HSEsol run on trigonal K6S5 [P31m] finished: computed smallest direct band-gap energy Eg,dir = 2.92 eV, volumetric mass density = 1.94 g cm⁻³, decomposition energy (negative if stable) = 31 meV atom⁻¹
HSE06 hybrid DFT run on monoclinic MnSe2O6 [P2_1/c] finished: computed smallest direct band-gap energy Eg,dir = 3.57 eV
HSE06 hybrid DFT run on hexagonal Al3BC [P6_3/mmc] finished: computed smallest direct band-gap energy Eg,dir = 2.34 eV
HSE06 hybrid DFT run on orthorhombic InTlI2 [Amm2] finished: computed smallest direct band-gap energy Eg,dir = 1.97 eV
HSE06 hybrid DFT run on orthorhombic AgNaP2S6 [F222] finished: computed smallest direct band-gap energy Eg,dir = 3.04 eV, volumetric mass density = 2.12 g cm⁻³, decomposition energy (negative if stable) = 62 meV atom⁻¹
r2SCAN meta-GGA run on monoclinic LiBO2 [Cc] finished: computed smallest direct band-gap energy Eg,dir = 9.25 eV; vs experimental value: LiBO2 (P21/c): optical gap = 7.56 eV (vacuum-UV transmission cutoff)
r²SCANh run on PbMg2MoO6 [Cmcm] finished: computed smallest direct band-gap energy Eg,dir = 2.87 eV, computed SOC-corrected band gap = 2.85 eV, volumetric mass density = 5.25 g cm⁻³, decomposition energy (negative if stable) = 83 meV atom⁻¹
HSE06 hybrid DFT run on orthorhombic InCl [Pnma] finished: computed smallest direct band-gap energy Eg,dir = 2.31 eV
GGA-PBE run on AgI2 [R-3m] finished: computed smallest direct band-gap energy Eg,dir = 0.38 eV
HSE06 hybrid DFT run on rhombohedral BiBaF6 [R-3] finished: computed smallest direct band-gap energy Eg,dir = 1.63 eV
r²SCAN+rVV10 run on RbGeCl3 [P21/m] finished: computed smallest direct band-gap energy Eg,dir = 3.99 eV; vs experimental value: optical gap = 3.9 eV (powder, UV-visible absorption edge)
HSE06 hybrid DFT run on tetragonal Ni2ZnF6 [P4_2/mnm] finished: computed smallest direct band-gap energy Eg,dir = 5.99 eV